Computed values

r²SCAN gives RhPdMnHf [F-43m] a volumetric mass density of 11.38 g/cc, an average distance from each atom to its closest neighbor of 2.758 Å, a cell parameter a of 6.369 Å and a mean Pd-site bond distance (CN = 8) of 2.758 Å. PBEsol predicts that La5Ag [P4/mmm] (+1% biaxial strain in the (110) plane) has a density of states within about 0.2 eV of the Fermi energy of 1.399 states/eV per atom, a strain energy of 1.106 meV atom⁻¹ and a mean in-plane stress σ∥ (positive = tensile) of 0.475 GPa. PBEsol predicts that Ga2SSe2 [Imm2] has an effective mass of electrons of 0.15 m_e. HSE06 gives GaRu2Ti3 [P4/mmm] a softest optical mode frequency at q = 0 (negative if unstable) of 123.6 cm-1. r²SCAN predicts that Ga2CS [I-42d] has a direction-averaged hole mass mh (harmonic mean) of 0.342 m_e. PET-OMAD-S (machine-learned potential) gives In3Ga2P4Sb [Cm] a speed of sound (longitudinal, polycrystalline) of 4.650 km/s, a S-wave velocity of the polycrystalline material of 2.549 km/s and a Debye temperature from elastic constants of 290.2 K. r²SCAN gives In2Sc2BN5 [R3m] an atomic volume of 11 Å3/atom. r²SCAN predicts that V2Nb4CN [P-3m1] has a total magnetic moment per atom of 0.5 μB/atom. r²SCAN+D3(BJ) gives BiIn [F-43m] a density of states within about 0.2 eV of the Fermi energy of 0.039 states/eV per atom. HSE06 predicts that 4H-Cu [P63/mmc] (remark: doubtful) has an average Fermi velocity of 13.78 10⁵ m/s. HSE06+BSE predicts that SrGeTeO6 [P312] (on the lattice of SrSnTeO6) has a binding energy E_bind of the lowest momentum-direct exciton of 1.036 eV, an E_opt (first bright exciton) of 3.593 eV and a n(589 nm) with excitonic effects of 1.952. MACE-MPA-0 (machine-learned potential) gives NiPtY2 [P4/mmm] an elastic stiffness constant C44 of 26.23 GPa, a Voigt-Reuss-Hill Poisson ratio ν_VRH of 0.352, a speed of sound (longitudinal, polycrystalline) of 3.846 km/s, a S-wave velocity of the polycrystalline material of 1.839 km/s and a Debye temperature from elastic constants of 224.6 K. MACE-MPA-0 (machine-learned potential) gives Sn2HgMgAs2P2 [C2] a S-wave velocity of the polycrystalline material of 1.719 km/s and a Debye temperature from elastic constants of 192.2 K. LDA gives Sn2Al2Se3S [Fmm2] (uniaxially strained by -3% along [010]) an atomic volume of 24 Å3/atom. LDA gives V3PtS3Se5 [P3m1] (on the lattice of Sn3PtS3Se5) a total magnetic moment per atom of 0.3 μB/atom. r²SCAN+D3(BJ) gives AgHSe [Aem2] a heat of formation of 0.0 eV per atom. LDA gives antifluorite Mg2Si a theoretical minimum direct band gap of 1.778 eV. In experiments on Mg2Si (Fm-3m), the smallest direct gap is 2.17 eV (roughly, at 77 K, by reflectivity). PBEsol predicts that Ag2Cd2CaBa [P-3m1] (lattice parameters set to BaCaAu2Ag2 values) has a density of states within about 0.2 eV of the Fermi energy of 0.597 states/eV per atom, a free-carrier plasma energy averaged over all directions of 4.394 eV, a basal-plane Drude plasma energy ħω_p of 4.963 eV, a ⟨ρλ⟩ (orientational average) of 15.35 10⁻¹⁶ Ω m² and an in-plane ρ0 × λ (⊥ c) of 12.52 10⁻¹⁶ Ω m². r²SCAN predicts that MoTi2Ge2 [C2/m] has a mean Ge-site bond distance (CN = 12) of 2.893 Å. PBEsol+U predicts that ZnBaOS [P6_3mc] has a softest optical mode frequency at q = 0 (negative if unstable) of 49.76 cm-1, a mean electronic dielectric constant ε∞ of 5.048, a directionally averaged long-wavelength refractive index of 2.247 and a ne − no of -0.226. MACE-MPA-0 (machine-learned potential) predicts that NbPd2Al [P4/mmm] has an atomic volume of 15 Å3/atom. PBEsol predicts that PNO [P32] has a heat of formation of -1.2 eV per atom. When PNO (alloy, I-42d) is measured, the formation enthalpy is -371.7 kJ/mol, or -1.284 eV/atom (298 K, high-temperature solution calorimetry in sodium molybdate melt). HSE06 predicts that Mn2SrF6 [P-31m] has a theoretical band gap of 4.6 eV. r²SCAN predicts that Ga2Te5 [I4/m] (+2.4% biaxial strain in the (001) plane) has a strain energy of 3.326 meV atom⁻¹ and a mean in-plane stress σ∥ (positive = tensile) of 0.691 GPa.